Calculated properties

C10H5ClO3 (No. 2) (at 4 GPa) was studied in optB88-vdW, where its m_e* equals 2.95 m_e.

Mn2Co4GeSb (No. 123) was studied in HSE06 hybrid DFT, where its calculated band-gap energy equals 0.00 eV.

Within DFT-LDA, PtNi (No. 166) is found to have a magnetic moment of 0.46 μ_B/atom. As measured, Ni0.5Pt0.5 (alloy, Fm-3m) has a saturation moment per atom of 0.22 μB (average moment per atom).

Within GFN1-xTB (tight binding), Pb3CdSeTe3 (No. 8) is found to have a B_0 of 72 GPa.

Cd2AlO4 (No. 139) was studied in DFT (PBEsol), where its DOS within ~0.2 eV of E_F equals 0.924 states/eV per atom.

hexagonal close-packed ruthenium was studied in PET-OMAD-S (machine-learned potential), where its V/N equals 13.3 Å^3/atom. Measurements on it find a volume of 13.55 Å³/atom (diffraction).

Within DFT (PBEsol), MnCoFe2 (P4/mmm) is found to have a V/N of 10.8 Å^3/atom.

HfZrRuCo (F-43m) was studied in DFT (PBEsol), where its Debye temperature derived from elastic moduli equals 326.5 K.

Within vdW-DF-cx, Sr2NiH4 (No. 139) (remark: doubtful: the gap is so narrow that the bands may be inverted) is found to have a m_e* of 0.27 m_e.

C6H6BIO2 (P-1) was studied in r2SCAN meta-GGA (remark: doubtful), where its hole effective mass m_h* harmonically averaged over directions equals 4.272 m_e.

Within DFT-LDA, ZrTiS4 (C2/m) is found to have a V/N of 20.1 Å^3/atom.

Within LDA+U, LiLa2FeO6 (R-3) (+1.5% uniaxial strain along [0001]) (remark: not the ground state) is found to have a V/N of 10.7 Å^3/atom.

TaCo2 (No. 227) was studied in r2SCAN meta-GGA (remark: doubtful), where its V/N equals 12.8 Å^3/atom. In experiments on it, the volume is 12.59 Å³/atom (diffraction).

Within rVV10, Co3Al4 (I4/mmm) (+1.5% biaxial strain in the (001) plane, other dimensions held) is found to have a magnetic moment of 0.39 μ_B/atom.

Ti2ReSSe5 (No. 8) (on the lattice of Mo2ReSSe5) was studied in r2SCAN+D3(BJ), where its DOS within ~0.2 eV of E_F equals 0.709 states/eV per atom.

CrPt5 (No. 123) (+1% biaxial strain in the (001) plane, other dimensions held) was studied in DFT (PBEsol), where its average nearest-neighbor distance equals 2.675 Å, its shortest Pt nearest-neighbour distance equals 2.617 Å and its d_max from Pt to its first coordination shell equals 2.849 Å.

RuFeP4 (P2/m) was studied in DFT (PBEsol) (remark: without LO-TO splitting), where its top zone-centre optical mode equals 501 cm^-1.

Ag8Fe (No. 139) was studied in EAM (force field) (remark: not the ground state), where its G_VRH equals 37.27 GPa, its Hill-averaged Young's modulus equals 101.0 GPa, its c11 equals 175.4 GPa, its c12 equals 68.84 GPa, its c13 equals 102.1 GPa and its c33 equals 145.4 GPa.

P (Pm-3m) was studied in r2SCAN+D3(BJ), where its B_0 equals 129 GPa. In experiments on P (Pm-3m), the bulk modulus is 95 GPa (simple cubic, powder, high-pressure phase, extrapolated to zero pressure, diamond anvil XRD).

Within r2SCAN meta-GGA, W2Co3Ni3 (No. 155) (+1.5% biaxial strain in the (0001) plane) is found to have a DOS within ~0.2 eV of E_F of 0.691 states/eV per atom, a strain energy per atom of 7.035 meV atom⁻¹ and an average in-plane stress (σ_xx + σ_yy)/2 (tensile > 0) of 6.434 GPa.

Within SevenNet-0 (machine-learned potential), RbK3I4 (Cmmm) is found to have a formation energy of -1.62 eV atom⁻¹.

Within r2SCAN0, Ba3In2As2P2 (No. 8) is found to have a calculated minimum vertical band gap of 1.880 eV.

Within HSE06 hybrid DFT, IrAlCl6 (No. 12) is found to have a calculated band-gap energy of 3.65 eV.

Within HSE06 hybrid DFT, ZrCuSiP (No. 129) is found to have a DOS within ~0.2 eV of E_F of 0.120 states/eV per atom.

C6H2B2Cl2O4 (P-1) was studied in r2SCAN+D3(BJ)-ATM (remark: doubtful), where its hole effective mass m_h* harmonically averaged over directions equals 2.101 m_e.

NaCdInCl6 (P312) was studied in DFT (PBEsol) (remark: without LO-TO splitting), where its top zone-centre optical mode equals 262 cm^-1.

Sr4Pd8Bi3Sb (No. 42) (+3% biaxial strain in the (010) plane) was studied in DFT (PBEsol), where its V/N equals 24.3 Å^3/atom.

Within DFT (PBEsol), Ca2AgPd3Al4 (No. 115) (on the lattice of Sr2AgPd3Al4) is found to have a DOS within ~0.2 eV of E_F of 0.545 states/eV per atom.

Al4B3As7 (No. 160) was studied in PET-OMAD-S (machine-learned potential), where its G_VRH equals 47.32 GPa, its Hill-averaged Young's modulus equals 119.2 GPa, its c11 equals 139.9 GPa, its c12 equals 45.29 GPa, its c13 equals 46.96 GPa and its c33 equals 194.5 GPa.

Mg2Cr2O7 (C2/m) (spins up-up-down) was studied in HSE06 hybrid DFT, where its calculated band-gap energy equals 1.98 eV.

CaSn2Bi2 (No. 166) was studied in r2SCAN meta-GGA, where its V/N equals 32.6 Å^3/atom.

Sr4MgS5 (I4/mmm) was studied in DFT (PBEsol), where its m_e* equals 0.43 m_e.